First-principles data

orthorhombic Cd₇S₃Se₂Te₂ [Imm2, orthorhombic] | Stillinger-Weber (force field) | isotropic shear modulus μ (Hill approximation) 30.06 GPa | Young's modulus E in the Hill approximation 75.73 GPa | polycrystalline Poisson's ratio ν (Hill average) 0.260 | longitudinal wave velocity of the polycrystalline aggregate 4.111 km s⁻¹ | S-wave velocity of the polycrystalline material 2.342 km s⁻¹ | θD from elastic constants 255.0 K
orthorhombic ScNbH₂ [Pmmm, orthorhombic], +2.4% uniaxial strain along [100] | PBEsol | electronic density of states near the Fermi level (within about 0.2 eV) 0.485 states/eV per atom | average Fermi velocity 3.106 10⁵ m/s | E_strain 4.232 meV per atom | longitudinal stress in uniaxial tension (+) or compression (−) 4.653 GPa
cubic AuIn₂ [Fm3̄m, cubic] | r2SCAN+D4 | K0 74 GPa
orthorhombic SmLaRh₂Ni₂ [Imm2, orthorhombic], on the lattice of SmLaRh2Pt2 | PBEsol | electronic density of states near the Fermi level (within about 0.2 eV) 2.271 states/eV per atom | spin polarization P close to the Fermi level 73.11 % | maximum local spin moment 5.409 μB
cubic Ru₃Sb [Pm3̄m, cubic] | r2SCAN | atomic volume 15.1 Å3/atom
hcp Ru [P63/mmc], -1.6% biaxial strain in the (10-10) plane | RPBE | electronic density of states near the Fermi level (within about 0.2 eV) 0.797 states/eV per atom | average Fermi velocity 6.809 10⁵ m/s
CrVBi2 [P-3m1] | SCAN | net magnetization 1.25 μB/atom
Ti3PtSi4 [Pm], +0.5% uniaxial strain along [010] | PBE | a 4.954 Å | b-axis length 3.750 Å | lattice parameter c 6.437 Å | density ρ 6.264 g cm⁻³ | mean nearest-neighbour distance 2.483 Å | minimum distance from Si to its nearest neighbors 2.443 Å
monoclinic PbTeO₃ [P2₁/m, monoclinic] | SevenNet-0 (machine-learned potential) | atomic volume 18.1 Å3/atom [measured: PbTeO3 (C2/c): volume = 17.46 Å³/atom (295 K, diffraction)]
Ni2GeSi [P21/m] | r2SCAN | electronic density of states near the Fermi level (within about 0.2 eV) 0.272 states/eV per atom
tetragonal AlGa₂Sb₃ [I4̄m2, tetragonal] | PBEsol | me* 0.03 mₑ
RuPt2Ni [P4/mmm], -1.2% uniaxial strain along [110] | PBE | frequency of the lowest Γ-point optical mode (negative values denote imaginary frequencies) 107.1 cm⁻¹
orthorhombic TaRuAlCo [Pmmm, orthorhombic] | PET-OMat-S (machine-learned potential) | formation enthalpy -0.47 eV atom⁻¹
face-centered cubic Ag | PBE | atomic volume 18.0 Å3/atom [measured: volume = 16.87 Å³/atom (diffraction)]
Cs3TaO8 [I-42m] | PBEsol | atomic volume 18.4 Å3/atom
monoclinic Sn₃Si₂GeSe₁₂ [P2, monoclinic], at 2.5 GPa | PBE (remark: without LO-TO splitting) | highest-frequency Γ mode without LO–TO splitting 421 cm⁻¹
AuSn8Sb [C222] | LDA (remark: doubtful: it includes the strain energy of another functional's geometry) | formation enthalpy 0.03 eV atom⁻¹
trigonal KAuSeO₆ [P312, trigonal], at 12 GPa | SevenNet-0 (machine-learned potential) | atomic volume 12.9 Å3/atom
Ni4GeSi3 [Amm2], +1.5% biaxial strain in the (001) plane, other dimensions held | GFN1-xTB (tight binding) | E_strain 3.380 meV per atom | average in-plane stress (σxx + σyy)/2 (tensile > 0) 2.072 GPa
monoclinic Sc₂YN₃ [C2/m, monoclinic] | PBEsol | atomic volume 12.3 Å3/atom
tetragonal Au₂CdSnO₄ [P4mm, tetragonal] | LDA+U | electronic density of states near the Fermi level (within about 0.2 eV) 0.257 states/eV per atom
Ti2Nb3ZrN6 [P3m1] | rev-vdW-DF2 | electronic density of states near the Fermi level (within about 0.4 eV) 0.415 states/eV per atom
orthorhombic Ce₂Al₂GeSi [Imm2, orthorhombic], -1% uniaxial strain along [001] | PBE | longest Al–neighbour distance in the first coordination sphere 2.464 Å | average transverse strain 0.328 %
rhombohedral GaAlO₃ [R3c, rhombohedral], -1.2% biaxial strain in the (0001) plane | PBEsol | atomic volume 9.0 Å3/atom
BaFe2ZrO6 [R3] | HSE06 | net magnetization 0.00 μB/atom
cubic Pd₃Ir [Pm3̄m, cubic] | PBE | calculated band gap Eg 0.00 eV
delafossite CuScO₂ [R3̄m, rhombohedral] | r2SCAN+SOC | calculated min. direct gap 2.450 eV [measured: optical gap = 3.88 eV (3-layer polytype, powder, UV-vis absorption spectra)]
fluorite-type Al2Cu [Fm-3m] | PBE | electronic density of states near the Fermi level (within about 0.2 eV) 0.285 states/eV per atom | average Fermi velocity 11.40 10⁵ m/s
tetragonal Bi₂ScAlO₆ [P4/mmm, tetragonal], at 2 GPa | PBE | atomic volume 12.1 Å3/atom
monoclinic TaNb₃S₇Te [Cm, monoclinic] | PBE+D3(BJ) | atomic volume 19.7 Å3/atom
R8 Si [R-3], +2% biaxial strain in the (0001) plane | PET-MAD-S 1.6 (machine-learned potential) | E_strain 8.493 meV per atom | average in-plane stress (σxx + σyy)/2 (tensile > 0) 3.673 GPa
CuPt-ordered InGaAs₂, +3.6% biaxial strain in the (0001) plane | PBEsol | a 4.311 Å | lattice parameter c 20.04 Å | density ρ 5.167 g cm⁻³ | mean nearest-neighbour distance 2.538 Å | minimum distance from In to its nearest neighbors 2.637 Å | longest In–neighbour distance in the first coordination sphere 2.637 Å